Computed values

| formula | symmetry | case | functional | result | experiment |
|---|---|---|---|---|---|
| niobium sulfide (NbS₂) | No. 8 | - | r²SCAN+D3(BJ) | electronic density of states near the Fermi level (within about 0.4 eV) 0.696 states/eV per atom; Γ-point frequency of the computational cell's topmost phonon branch 393.8 cm⁻¹ | - |
| CdSe | Fm-3m | -1.2% biaxial strain in the (110) plane | DFT (r2SCAN) | atomic volume 23 Å³ per atom | unstrained CdSe (P63mc): volume 28.05 Å³/atom (diffraction) |